DFT results

C5N4 (R3c) (at 3 GPa) was studied in r²SCAN+D3(BJ), where its electron effective mass m* equals 1.62 m₀.
Within r2SCAN, AsB3InP3 (Cm, monoclinic) (biaxial ε∥ = +1%, (001) plane) is found to have an elastic strain energy of 1.960 meV per atom and an average in-plane stress (tensile positive) of 2.145 GPa.
B4Ta3 (Immm, orthorhombic) was studied in PBEsol, where its volume equals 10.2 Å³ per atom. As measured, it has a volume of 10.30 Å³/atom (diffraction).
As3BiCa3Mg6Sb2 (P31m, trigonal) was studied in evGW0@r²SCAN, where its theoretical direct band gap equals 1.950 eV.
Within HSE06, Nb3Ta2Ti2 (R-3m, rhombohedral) (remark: without LO-TO splitting) is found to have a highest optical phonon frequency at Γ of 223 cm⁻¹.
Within r²SCAN+SOC, CGaHf2 (R3m, rhombohedral) (2 GPa) (remark: doubtful: the average over energy may be far from the value at the Fermi level itself, and can even change the other way) is found to have a density of electronic states g(E) within roughly 0.2 eV on either side of the Fermi level of 0.244 states/eV per atom.
sigma-AlTa2 (P4_2/mnm, tetragonal) ((001)-plane biaxial strain: +2.4%, cell clamped out of plane) was studied in r2SCAN (remark: doubtful), where its elastic strain energy equals 25.39 meV per atom.
Within PBEsol, Ag2Lu (P6/mmm, hexagonal) is found to have a volume of 20.0 Å³ per atom.
L12 Au3Cu was studied in HSE06 (remark: doubtful), where its density of electronic states g(E) within roughly 0.2 eV on either side of the Fermi level equals 0.286 states/eV per atom.
Within HSEsol, Bi3Pd8SbSr4 (Fmm2, orthorhombic) (biaxial ε∥ = +3%, (010) plane) is found to have a volume of 24.6 Å³ per atom.
Within PET-OMat-S (machine-learned potential), FeNi2Rh (P4/mmm, tetragonal) is found to have a formation energy from the elements of -0.06 eV/atom.
Within r2SCAN, LaCuS3 (R-3c) is found to have a volume of 19.6 Å³ per atom.